Simulation summary

Within r2SCAN, Cs2ZnF5 (P4/mmm, No. 123) (+2% biaxial strain in the (001) plane, other dimensions held) (remark: doubtful: the average over energy may be far from the value at the Fermi level itself, and can even change the other way) is found to have an electronic DOS in a window of about ±0.2 eV centered on the Fermi energy of 0.878 states/eV per atom.

Within r2SCAN, Mn2As (P4/nmm, No. 129) (+3% uniaxial strain along [100], other dimensions held) is found to have an electronic DOS in a window of about ±0.2 eV centered on the Fermi energy of 0.538 states/eV per atom, a spin polarisation near the Fermi level of -18.74 % and a largest local spin magnetic moment μ_spin of 4.063 μB. In the lab, unstrained Mn2As (P4/nmm) shows an ordered moment of 3.7 μB (for Mn, site I, neutron diffraction).

RuPt3 (I4/mmm, No. 139) was studied in HSE06, where its electronic DOS in a window of about ±0.2 eV centered on the Fermi energy equals 0.807 states/eV per atom and its mean Fermi speed equals 4.869 10⁵ m/s.

Within TM, YZrBi (I4/mmm, No. 139) (on the lattice of ScZrBi) is found to have an electronic DOS in a window of about ±0.2 eV centered on the Fermi energy of 0.851 states/eV per atom.

Within rMS-RPBEl, Co2FeAl (Fm-3m, No. 225) (-3% biaxial strain in the (001) plane) is found to have an electronic DOS in a window of about ±0.2 eV centered on the Fermi energy of 0.207 states/eV per atom, a mean Fermi speed of 7.322 10⁵ m/s, a spin polarisation near the Fermi level of 97.00 % and a largest local spin magnetic moment μ_spin of 2.779 μB. When CoFe0.5Al0.5 (Pm-3m) is measured, the ordered moment is 2.68 μB (film, 10 nm, for Fe, 300 K, XMCD sum rules).

Within WC, NbRu3Al2 (Cmmm, No. 65) is found to have an electronic DOS in a window of about ±0.2 eV centered on the Fermi energy of 0.359 states/eV per atom.

Within r2SCAN, InAlPSb (R3m) (-1.2% biaxial strain in the (0001) plane) is found to have an electronic DOS in a window of about ±0.2 eV centered on the Fermi energy of 0.034 states/eV per atom, a strain energy of 3.053 meV per atom and an average in-plane stress (tensile positive) of -1.486 GPa.

Sc2AsO2 (I4/mmm, No. 139) was studied in PBEsol+SOC, where its electronic DOS in a window of about ±0.2 eV centered on the Fermi energy equals 0.130 states/eV per atom.

SrIr2As2 (I4/mmm) (on the lattice of SrNi2As2) was studied in r2SCAN, where its electronic DOS in a window of about ±0.2 eV centered on the Fermi energy equals 0.461 states/eV per atom, its Drude plasma energy ħω_p averaged over directions equals 4.189 eV, its intraband plasma energy for polarisation parallel to the basal plane equals 3.774 eV, its ω_p ∥ c equals 4.915 eV, its direction-averaged ρλ equals 17.92 10⁻¹⁶ Ω m² and its basal-plane ρλ equals 20.27 10⁻¹⁶ Ω m².

Sc4S (R-3m, No. 166) (at 1 GPa) was studied in HISS, where its electronic DOS in a window of about ±0.2 eV centered on the Fermi energy equals 1.018 states/eV per atom.

Within PBEsol, Hf3In3Al2 (P-62m, No. 189) is found to have an electronic DOS in a window of about ±0.2 eV centered on the Fermi energy of 0.549 states/eV per atom, a G_Hill of 59.12 GPa, a Young's modulus (Voigt–Reuss–Hill average) of 148.4 GPa, an elastic tensor component C11 of 152.3 GPa, an elastic tensor component C12 of 64.30 GPa and an elastic tensor component C13 of 77.65 GPa.

Within PBEsol, CsCl-type YZn (at 0.5 GPa) is found to have an electronic DOS in a window of about ±0.2 eV centered on the Fermi energy of 1.161 states/eV per atom, a mean Fermi speed of 2.844 10⁵ m/s, a G_Hill of 34.82 GPa, a Young's modulus (Voigt–Reuss–Hill average) of 89.17 GPa, an elastic tensor component C11 of 96.77 GPa and an elastic tensor component C12 of 53.17 GPa. Experimentally, YZn (Pm-3m) at ambient pressure has a C11 of 94 GPa and a C12 of 46.5 GPa (single crystal, single-crystal measurement).